Calculated properties

Measurements on unstrained LiH (Fm-3m) find a volume of 8.16 Å³/atom (diffraction).
Q: What does TPSSh give for LiH [R3m] (-4.5% biaxial strain in the (0001) plane)?
A: The volume is 7.0 Å³ per atom.

Task: estimate the SevenNet-l3i5 (machine-learned potential) result for GeSiSn3 [R3m].
Answer: volume 29.9 Å³ per atom

Task: estimate the r2SCAN result for Ag2Rh5 [I4/mmm].
Answer: volume 14.7 Å³ per atom

Task: estimate the r2SCAN+D4 result for Cl2Cs2H4K3Na [C2].
Answer: volume 30.1 Å³ per atom

In experiments on Cd2P2O7 (P-1), the volume is 12.12 Å³/atom (292 K, diffraction).
Task: estimate the HSE06 result for Cd2P2O7 [C2/m].
Answer: volume 12.6 Å³ per atom

Measurements on BaO3Sn (Pm-3m) find a volume of 13.87 Å³/atom (diffraction).
Task: estimate the optPBE-vdW result for perovskite BaO3Sn.
Answer: volume 14.6 Å³ per atom

Task: estimate the PBEsol result for Mg2ZnO3 [Cmc21].
Answer: volume 11.9 Å³ per atom

Task: estimate the LDA result for Cl4InK2Rb [P2/m] ((001) in-plane biaxial strain of +1.5%).
Answer: volume 30.0 Å³ per atom

Q: What does LDA+U give for MnSe2Zn [P-4m2]?
A: The volume is 21.9 Å³ per atom.

As measured, InSb (F-43m) has a volume of 33.85 Å³/atom (diffraction).
Task: estimate the r2SCAN-L result for zinc blende InSb.
Answer: volume 35.4 Å³ per atom

Q: What does HSE06 give for MgRhZn [Amm2] ((100) in-plane biaxial strain of +1%)?
A: The volume is 14.9 Å³ per atom.

In experiments on K3PS4 (Pnma), the volume is 26.93 Å³/atom (diffraction).
Task: estimate the PET-MAD-S 1.6+D3(BJ) (machine-learned potential) result for K3PS4 [I-43m].
Answer: volume 26.6 Å³ per atom

Task: estimate the PBEsol result for CuScY [I4mm].
Answer: volume 21.5 Å³ per atom

Task: estimate the SevenNet-0 (machine-learned potential) result for FH2Na3 [P-3m1].
Answer: volume 13.1 Å³ per atom

Task: estimate the LDA result for TaBTe [R-3m].
Answer: volume 16.2 Å³ per atom

Q: What does PBEsol give for HgNa2SSe3Si [Cm]?
A: The volume is 24.6 Å³ per atom.

Q: What does PBEsol give for As2Hg [Fmmm] (remark: doubtful)?
A: The volume is 22.1 Å³ per atom.

When unstrained NiCN2 (P63/mmc) is measured, the volume is 9.98 Å³/atom (293 K, diffraction).
Task: estimate the PBEsol result for NiCN2 [R-3m] (-3% biaxial strain in the (0001) plane).
Answer: volume 8.9 Å³ per atom

Q: What does r2SCAN+SOC give for AsBaGeRu2 [I4mm]?
A: The volume is 21.2 Å³ per atom.

Q: What does r2SCAN give for Ag2RaS4Si [I-42m]?
A: The volume is 23.8 Å³ per atom.

Task: estimate the r2SCAN result for Ac3H3Li2NaSb3 [R3].
Answer: volume 22.1 Å³ per atom

Q: What does vdW-DF2 give for As4BePbSnZn [I-4]?
A: The volume is 27.4 Å³ per atom.

Task: estimate the PET-OMAD-S (machine-learned potential) result for BrCl5Cs2Zr [Cm].
Answer: volume 31.0 Å³ per atom

Q: What does PBEsol give for AgAuPt2Zr8 [I4/mmm] ((100) in-plane biaxial strain of -1.6%)?
A: The volume is 19.7 Å³ per atom.

Task: estimate the optB88-vdW result for Ga3RhSi2Y3 [P-62m].
Answer: volume 19.2 Å³ per atom

Task: estimate the PBEsol result for As2Ba3Cs4Sb2Sr [Fmm2].
Answer: volume 46.0 Å³ per atom

Q: What does LDA give for MgS3Zn2 [P3m1] (at a pressure of 1 GPa)?
A: The volume is 19.8 Å³ per atom.

Task: estimate the PBEsol result for LaPtAs [I41md] (+1.5% biaxial strain in the (110) plane).
Answer: volume 22.4 Å³ per atom

Q: What does PET-OMAD-S (machine-learned potential) give for Ruddlesden–Popper O10Sr4Ti3 ((001) in-plane biaxial strain of +0.5%)?
A: The volume is 12.5 Å³ per atom.

Task: estimate the rVV10 result for BiSbSe2Te [P2_1/m] (at a pressure of 1 GPa).
Answer: volume 30.3 Å³ per atom

In the lab, GaIr (Pm-3m) shows a volume of 13.55 Å³/atom (diffraction).
Q: What does PBEsol give for GaIr [Pnma]?
A: The volume is 14.7 Å³ per atom.

Q: What does AM05 give for PdNi2InSb [P3m1] (at 10 GPa)?
A: The volume is 15.1 Å³ per atom.